Computed values

AgAlSeS [I212121, no. 24]; optB86b-vdW (remark: doubtful: the cell and its end members may not have kept one structure); energy of mixing ΔE_mix (reference states: AgAlS2 and AgAlSe2, both in space group I-42d) 4.755 meV per atom
RuRhCoAl3 [P3m1, no. 156], silicon substituting for aluminum (Si_Al) (next to 6 Al, 3 Co, 2 Rh and 3 Ru), 1 in 18; PET-OMat-S (machine-learned potential); ΔE_sub -0.01 eV
HfTiAsP [P-3m1, no. 164]; BEEF-vdW; DOS within ~0.2 eV of E_F 0.295 states/eV per atom
Cr4Al, (110)-oriented film, about 9 Å thick ({310} on the underlying cubic axes), with Mo for the outermost Cr; hybrid DFT (HSE06); electron work function 3.56 eV
(001) Rh8Sn surface [I4/mmm, no. 139], 7.7 Å film; HSEsol; electron work function 5.18 eV
Pt2Si [I4/mmm], Ag substituting for Si, 1 in 8; r²SCAN+SOC (remark: doubtful); ΔE_sub 3.14 eV
Ni3Sn4 [R-3m, no. 166]; vdW-DF3-opt2; DOS within ~0.4 eV of E_F 0.416 states/eV per atom
(110) ErAu2In surface [Fm-3m, no. 225], 4.9 Å film; EV93; magnetization M 0.61 Bohr magnetons per atom
(001) YZr4N4 surface [I4/m, no. 87], 6.8 Å film; mBEEF; DOS within ~0.2 eV of E_F 0.331 states/eV per atom
inverse Heusler Fe2NiGa, neutral nickel vacancy (V_Ni), 32-atom cell; DFT (PBEsol) (remark: doubtful); net spin magnetic moment per cell 36.15 Bohr magnetons
moncheite (PtTe2); WC; DOS within ~0.4 eV of E_F 0.400 states/eV per atom
La4BiTe7 [P-4m2, no. 115], neutral tellurium vacancy (V_Te) (site 1 of 5), 24-atom cell; hybrid DFT (HSE06); DOS within ~0.4 eV of E_F 0.197 states/eV per atom
Pt9Pd2Au [P4/mmm, no. 123], neutral antisite palladium on the platinum sublattice (Pd_Pt) (site 2 of 4), 24-atom cell, from the pure elements; DFT (LDA) (remark: doubtful: it includes the strain energy of another functional's geometry); formation energy E_f -0.02 eV
La2O3 [R-3c, no. 167], nitrogen substituting for oxygen (N_O), 1 in 18; MS0; calculated widest gap in the density of states around E_F 2.391 eV; calculated E_gap (HOMO-LUMO) 1.329 eV [measured: undoped La2O3 (P-3m1): band gap = 5.4 eV (single crystal, optical absorption edge)]
Hf3Ni4As4 [P1], Sn substituting for As (site 1 of 4), 1 in 12; PET-OMAD-S (machine-learned potential); ΔE_sub 0.97 eV
Ru4Pt3 [I4/mmm], (110) surface, 3.8 Å film; DFT (PBEsol); electron work function 5.45 eV
BaSrCa4P2Sb2 [I4mm, no. 107]; DFT (r2SCAN); ΔH_f -1.21 eV atom⁻¹
CaHI [P4/nmm]; TASK (remark: doubtful: the result may owe much to the strain of another method's geometry); calculated band-gap energy 4.97 eV
Sr2FeMoO6 [I4/m], (100) surface, 11.0 Å film; DFT (PBEsol); DOS within ~0.2 eV of E_F 0.202 states/eV per atom; electron spin polarization in an energy window around E_F -98.50 %; maximum atom-resolved spin moment 3.350 Bohr magnetons
Zr3NbC2N2 [P-6m2, no. 187]; hybrid DFT (HSE06); DOS within ~0.4 eV of E_F 0.269 states/eV per atom
Sn [P43212, no. 96]; r²SCAN+rVV10; strong optical absorption onset E_onset at 10 μm⁻¹ 0.909 eV; spectral reflectance at 589 nm 64.52 %; refractive index at 589 nm 4.582; extinction coefficient at 589 nm 4.528; refractive index at 193 nm 0.587; extinction coefficient at 193 nm 2.142 [measured: Sn (I41/amd): refractive index = 1.5 (at 589.3 nm, bulk)]
beta-GaSe [P63/mmc], Au substituting for Ga, 1 in 16; HSE06+D3(BJ) (remark: doubtful: the step to a band edge, which was taken from another method's bands, may not hold here); calculated E_gap (HOMO-LUMO) 0.504 eV
A15 Mo3Ir, zinc substituting for molybdenum (Zn_Mo), 1 in 24; hybrid DFT (HSE06) (remark: doubtful: the cells may differ in a second way, such as a distortion that only some of them made, so their differences needn't come from the stated change); DOS within ~0.4 eV of E_F 0.687 states/eV per atom
Te2SeSO8 [Cm, no. 8]; DFT (PBEsol); cell volume per atom 15.0 Å³/atom
InGa6As4Sb3 [P1, no. 1], neutral antisite antimony on the gallium sublattice (Sb_Ga) (site 2 of 6), 28-atom cell, from the pure elements; PET-OMat-S (machine-learned potential); formation energy E_f 1.67 eV
BiSb3V4O16 [P2]; hybrid DFT (HSE06); density ρ 5.289 g cm⁻³; mean nearest-neighbour distance 1.784 Å; a-axis lattice constant 4.995 Å; c 5.325 Å; conventional-cell β 90.17 °; average distance from Bi to its 8 nearest neighbors 2.500 Å
La5Zn2Sn [I4/mcm], neutral La vacancy (14-fold site), 32-atom cell; r²SCAN+SOC; DOS within ~0.4 eV of E_F 1.145 states/eV per atom
(110) KAgC2 surface [P4/mmm, no. 123], 9.0 Å film; r²SCAN+rVV10; conduction band minimum below the vacuum level 2.67 eV
CaCuIn2 [Cmcm, no. 63], strontium substituting for calcium (Sr_Ca), 1 in 8; DFT (r2SCAN); ΔE_sub 0.16 eV
AgSeO3 [P21/m, no. 11], 2D sheet, 2 layers; optB86b-vdW; DOS within ~0.2 eV of E_F 0.658 states/eV per atom
La4SiAs2Se [P2/m, no. 10], antimony substituting for silicon (Sb_Si), 1 in 4; DFT (r2SCAN) (remark: doubtful: the average over energy may be far from the value at the Fermi level itself, and can even change the other way); DOS within ~0.4 eV of E_F 0.211 states/eV per atom
AuInTe2, neutral Au vacancy in a sheet, 32-atom cell; hybrid DFT (HSE06); conduction band minimum below the vacuum level 4.55 eV